Simulation summary

compound, symmetry, case, method, remark, result, experiment
BeHfN2, "P3m1, no. 156", -, DFT-HSE06, -, computed E_g^dir 3.89 eV; computed band-gap energy (incl. SOC) 3.05 eV, -
Ca2Sc3HfO8, "Pmn2_1, no. 31", (011) face, DFT-r2SCAN, -, surface formation energy 1.3 J m-2, -
CuAl3P2Se2, "P-4m2, no. 115", -, DFT-r2SCAN, -, ε_static (point-charge screening) 9.2, -
Ti5V4C6, "C2/m, no. 12", without spin polarization, DFT-r2SCAN, -, atomic volume 11 Å3/atom, -
TiFeB6, "Pmn2_1, no. 31", -, DFT-r2SCAN, -, density 4.56 g cm⁻³; energy relative to competing phases 33 meV per atom; cohesive energy 6.26 eV atom⁻¹; total DOS at the Fermi energy 0.17 per eV per atom, -
NbMnFe2Sn8, "P422, no. 89", -, r2SCAN+rVV10, -, compression modulus 84 GPa, -
K3NaLa4O8, "Pmm2, no. 25", -, DFT-r2SCAN, -, magnetization M 0.0 μB/atom, -
La3Al, Pm-3m, compare: structure, RPBE against the same structure relaxed again, -, relative energy ΔE_RPBE with respect to the trial's reported lower-energy structure 19 meV per atom, -
CrNb4V2SiO20, "P2, no. 3", (010) face, DFT-r2SCAN, -, semilocal ionisation potential IP = E_vac − E_V 8.81 eV; χ (semilocal DFT) 7.17 eV, -
BaCu, P63/mmc, -, r2SCAN+rVV10, -, compression modulus 19 GPa, -
Re7CN2, "P-6m2, no. 187", -, DFT-r2SCAN, -, surface energy of the easiest face's energetically favored termination at the upper limit of the C chemical potential 1.48 J m-2; electron work function for the energetically most favorable surface orientation and termination in the carbon-rich limit 5.84 eV, -
BaScHf2N4, "R-3m, no. 166", -, DFT-r2SCAN, -, magnetization M 0.0 μB/atom, -
VTc2Ga, "Fm-3m, no. 225", -, r2SCAN+rVV10, -, computed band gap 0.0 eV, -
BaSrHf2Pd4, "P4/mmm, no. 123", -, DFT-PBEsol, -, compression modulus 81 GPa, -
LaRhZnSi2, "I-4m2, no. 119", -, DFT-r2SCAN, -, average energy of a set of vacancies 1.74 eV, -
Ta2NbSnC2, P63/mmc, -, DFT-r2SCAN, -, density 11.71 g cm⁻³; cohesive energy 7.23 eV atom⁻¹; total DOS at the Fermi energy 0.412 per eV per atom, -
Li3Ti3Mo4Si4N16, "P3m1, no. 156", (0001) face, DFT-r2SCAN, -, surface formation energy 0.1 J m-2, -
Na2Ca6Mn8H3Si15BO45, "P1, no. 1", -, r2SCAN+U, -, computed band gap 3.8 eV, -
LiBaInS3, "Imm2, no. 44", -, r2SCAN+rVV10, -, magnetization M 0.0 μB/atom, -
CsZr2N3, "I4/mmm, no. 139", -, DFT-HSE06, -, computed band gap 1.9 eV, -
BaZn3(NH2)3ClF4, "P1, no. 1", -, DFT-HSE06, -, computed E_g^dir 4.70 eV; computed band-gap energy (incl. SOC) 4.62 eV; density 3.30 g cm⁻³; energy relative to competing phases 79 meV per atom, -
Y5As4Te, "Immm, no. 71", -, r2SCAN+rVV10, -, atomic volume 25 Å3/atom, -
SrBi2O4, P42/mbc, -, r2SCAN+rVV10, -, density 6.32 g cm⁻³; energy relative to competing phases 135 meV per atom; cohesive energy 4.40 eV atom⁻¹, SrBi2O4 (C2/m): density 7.392 g/cm³ (from XRD lattice parameters)
NaBa3CaB3N6, "R-3m, no. 166", (10-10) face, DFT-r2SCAN, may be polar, surface formation energy 0.9 J m-2, -
KMg3ScSb4O15, "P-3, no. 147", -, DFT-r2SCAN, -, atomic volume 12 Å3/atom, -
Rb2LaTi2O6F, "I4/mmm, no. 139", -, DFT-HSE06, -, computed band gap 4.0 eV, -
c-Zr3N4, "I-43d, no. 220", -, DFT-r2SCAN, -, modulus of elasticity in shear 110 GPa; Young's modulus 277 GPa, "Zr3N4 (Pnma): Young's modulus 171.5 GPa (film, mean of five paired hardness and modulus readings)"
KSCN, Pbcm, -, r2SCAN+rVV10, -, modulus of elasticity in shear 12 GPa; Young's modulus 31 GPa, -
Hf3SnC2Sb, "R3m, no. 160", -, DFT-r2SCAN, -, compression modulus 58 GPa, -
Cs8Sn7TeI8O48, "P3, no. 143", -, DFT-r2SCAN, -, density 4.74 g cm⁻³; energy relative to competing phases 67 meV per atom; cohesive energy 3.56 eV atom⁻¹, -
Be4CrN4, P63mc, -, DFT-HSE06, -, computed band gap 1.6 eV, -
CsSi, "I4_1/acd, no. 142", -, r2SCAN+rVV10, -, compression modulus 18 GPa, -